DFT results

LiCaN [Pnma, No. 62] by r²SCAN -> volume 14.1 Å³/atom
KAs [P2₁2₁2₁, No. 19] by r²SCAN -> volume 31.3 Å³/atom [expt.: volume 31.13 Å³/atom (293 K, diffraction)]
Hg₇In₃₂TcSe₂₄ [P1, No. 1] by r2SCAN+rVV10 -> volume 27.8 Å³/atom
Mo₅₄N [P-4m2, No. 115], ISPIN = 1 by r²SCAN -> volume 15.5 Å³/atom
GdNi(SO₄)(OH)₃ [Pnma, No. 62] by r2SCAN+U -> volume 10.2 Å³/atom [expt.: volume 10.25 Å³/atom (223 K, diffraction)]
Ge₇WTe₁₆ [I-4, No. 82] by r2SCAN+rVV10 -> volume 33.4 Å³/atom
Hf₃Sb [I-4, No. 82], ISPIN = 1 by r²SCAN -> volume 22.2 Å³/atom
calcite-type indium borate by r2SCAN+rVV10 -> volume 10.4 Å³/atom [expt.: volume 10.36 Å³/atom (296 K, diffraction)]
ordered Ga₀.₅Al₀.₅P [P-4m2, No. 115] by HSE06+D3 -> volume 19.8 Å³/atom
HfTa5C5 [Cm] by r²SCAN -> volume 12.2 Å³/atom
Ga8Al8SbAs8P7 [P1] by r2SCANh -> volume 21.9 Å³/atom
Mg₁₈Zn₁₈TeSe₁₇S₁₈ [P3m1, No. 156] by r2SCANh -> volume 22.9 Å³/atom
Pb₂CdTeO₆ [C2/c, No. 15] by r²SCAN -> volume 14.1 Å³/atom
TiGa [Pnma, No. 62] by r²SCAN -> volume 16.3 Å³/atom
ZrTiSi2 [Pmn21] by r²SCAN -> volume 16.2 Å³/atom
AgCd2InS4 [I-42m] by r²SCAN -> volume 25.0 Å³/atom
Tb₃Cu₄Ge₄ [Immm, No. 71] by r²SCAN -> volume 17.5 Å³/atom [expt.: volume 17.64 Å³/atom (diffraction)]
CuIn₃P₂S₂ [P-4m2, No. 115] by r2SCAN+rVV10 -> volume 23.2 Å³/atom
full-Heusler Pd₂MnSb by r²SCAN -> volume 16.7 Å³/atom [expt.: volume 16.48 Å³/atom (diffraction)]
Ba₁₆PO₁₅ [Im-3m, No. 229] by r2SCAN0 -> volume 21.9 Å³/atom
zirconium dialuminide [Fd-3m, No. 227] by r²SCAN -> volume 17.6 Å³/atom
NaZr₄Se₈ [R-3m, No. 166] by r²SCAN -> volume 27.4 Å³/atom
BaCdAsH [P4/nmm, No. 129] by HSE06+D3 -> volume 21.6 Å³/atom
CeScSi [I4/mmm, No. 139] by r²SCAN -> volume 24.7 Å³/atom [expt.: volume 24.26 Å³/atom (diffraction)]